Computed values

[WC] ZnPbSeTe in P3m1, on the lattice of ZnHgSeTe: D(E_F) = 0.051 states/eV per atom
[DFT (PBEsol)] In3GaTe4 in I422, -1.5% biaxial strain in the (110) plane: cell volume per atom = 28.8 Å3/atom
[MACE-MPA-0 (machine-learned potential)] Ag₃Ni₂Sr in P6/mmm, +0.5% biaxial strain parallel to (0001): cell volume per atom = 19.5 Å3/atom
[PBE+D3] Zn₃CdO₄ in Pm, +2% uniaxial deformation along [010]: calculated E_g (direct) = 0.339 eV; vs experiment: Zn3CdO4 (alloy, P63mc): band gap = 2.46 eV (film, near-band-edge luminescence)
[HSE06@PBE] HfSnS2Se2 in P3m1, +3% biaxial strain in the (0001) plane, other dimensions held: calculated energy gap = 1.41 eV
[DFT (PBE)] hexagonal tungsten trioxide in P6/mmm: G_VRH = 112.5 GPa, Young's modulus (Voigt–Reuss–Hill average) = 278.5 GPa, energy relative to the Pm3̄m phase = 2.24 meV per atom
[r2SCAN+D3(BJ)] NaP2SbSe6 in C2: cell volume per atom = 26.5 Å3/atom
[DFT (PBE)] SnPbSr₂O₆ in P4/mmm (remark: doubtful: it includes the strain energy of another functional's geometry): formation energy per atom = -1.81 eV atom⁻¹
[PET-OMat-S (machine-learned potential)] WZrNb₂Ta₂N₆ in P6̄: C44 = 172.2 GPa, Hill-averaged Poisson ratio = 0.263, isotropic aggregate V_P = 6.784 km s⁻¹, shear sound speed (polycrystalline) = 3.849 km s⁻¹, elastic Debye temperature θ_D = 560.1 K
[DFT (PBE)] Al₃InSc₄N₈ in C2/m, +0.5% uniaxial deformation along [100]: m_e* = 0.47 m0
[DFT (PBE)] AlGaInP₃ in Cm, -0.75% biaxial strain parallel to (100): hole effective mass m_h* harmonically averaged over directions = 0.247 m0, elastic strain energy = 1.264 meV per atom, average in-plane normal stress (+ tensile, − compressive) = -1.153 GPa
[HSE06 hybrid DFT] 2H-silicon, +1.5% biaxial strain parallel to (0001): calculated E_g (direct) = 1.458 eV; vs experiment: unstrained Si (phase not stated): smallest direct gap = 3.4 eV (4.2 K, at Γ point)
[r2SCAN meta-GGA] AlZr in P4/mmm, -1.6% uniaxial deformation along [001]: unit-cell parameter a = 3.053 Å, cell length c = 4.098 Å, density = 5.139 g/cm3, mean nearest-neighbor separation = 2.976 Å, shortest bond length from Zr to its first coordination sphere = 2.976 Å, largest Zr–ligand distance in the first coordination shell = 3.053 Å; vs experiment: unstrained AlZr (Cmcm): density = 5.02 g/cm³ (X-ray density, Guinier X-ray diffraction)
[PET-MAD-S 1.6 (machine-learned potential)] In2SeS in Pmn21 (remark: doubtful: it relaxed to a cell whose proportions differ from the given one's by over 8%): lowest zone-centre optic mode frequency (negative when imaginary) = 38.22 1/cm
[r2SCAN meta-GGA] Ga₄TeSeS₂, 2D sheet, biaxially strained in plane by +2% (remark: doubtful): E_vac − E_CBM = 4.30 eV
[DFT (PBEsol)] rhombohedral germanium selenide in R3m: lowest zone-centre optic mode frequency (negative when imaginary) = 67.44 1/cm
[DFT (PBE)] ZnMgO₂ in R3̄m, -1% biaxial strain parallel to (0001): lowest zone-centre optic mode frequency (negative when imaginary) = 180.6 1/cm
[DFT (PBE)] SnZrCs₄I₁₂ in R3̄m, +2.25% biaxial strain parallel to (112̄0): calculated energy gap = 0.63 eV
[SevenNet-l3i5 (machine-learned potential)] Mn in Fm-3m: G_VRH = 111.4 GPa, Young's modulus (Voigt–Reuss–Hill average) = 294.4 GPa, C11 = 346.0 GPa, C12 = 238.1 GPa, C44 = 180.3 GPa, Hill-averaged Poisson ratio = 0.321; vs experiment: Mn (I-43m): Young's modulus = 195 GPa; Mn (α, I-43m): shear modulus = 79.5 GPa; Mn (α, complex cubic, I-43m): Poisson's ratio = 0.24
[DFT (PBEsol)] AlGaN₂ in P3m1, +3.6% biaxial strain parallel to (0001): calculated energy gap = 1.97 eV
[DFT (PBE)] Zr₃HfCN₃ in R3m, +1.2% biaxial strain parallel to (0001): average DOS within approximately ±0.2 eV of the Fermi level = 0.312 states/eV per atom, elastic strain energy = 5.020 meV per atom, average in-plane normal stress (+ tensile, − compressive) = 5.507 GPa
[DFT-LDA] H₂SeO₃ in P1: calculated energy gap = 4.29 eV
[PBE+D3(BJ)] PtSnHfSe₆ in P3m1, -1% uniaxial deformation along [11̄00]: elastic strain energy = 0.799 meV per atom, stress along the uniaxial loading direction (positive for tension) = -1.078 GPa
[GW (G0W0@PBE)] In2PAs in P3m1, -1% uniaxial strain along [0001]: calculated energy gap = 0.66 eV